Computed values

Pd in Fm-3m
functional: EAM (force field)
V/N: 14.7 Å³/atom
lab value: volume 14.75 Å³/atom (diffraction)

Nb2 S4 Se1 Te3 W2 in Pm
functional: LAK
remark: doubtful: it includes the strain energy of another functional's geometry
formation energy referenced to the R3m phases of WNbS$_2$Se$_2$ and WNbS$_2$Te$_2$: -4.428 meV atom⁻¹

Zn3SnS4 in I-42m
functional: PBEsol
V/N: 22.1 Å³/atom

CoRu7 in Fm-3m
functional: PET-OMat-S (machine-learned potential)
Voigt–Reuss–Hill shear modulus: 164.6 GPa
isotropic Young's modulus in the Voigt–Reuss–Hill (VRH) scheme: 413.2 GPa
C$_{11}$: 422.4 GPa
C$_{12}$: 211.1 GPa
C$_{44}$: 221.5 GPa
ν$_H$: 0.255

O2 Si1 in C222$_1$
functional: Vashishta (force field)
V/N: 14.4 Å³/atom
lab value: volume 15.08 Å³/atom (diffraction)

Ag2 Cd1 Ge1 S1 Se1 Te2 in Cm
functional: MACE-MPA-0 (machine-learned potential)
B$_0$: 38 GPa

Al2 La1 Pt5 in I4/mmm
functional: PBEsol
volumetric mass density: 14.90 g/cc
mean nearest-neighbor separation: 2.661 Å
cell parameter a: 4.137 Å
c: 15.21 Å
average distance from the La site to its 12 nearest neighbors: 3.009 Å

Fe1 Pt1 in Pmma
functional: HSEsol
V/N: 13.9 Å³/atom
lab value: Fe1 Pt1 (P4/mmm): volume 13.70 Å³/atom (diffraction)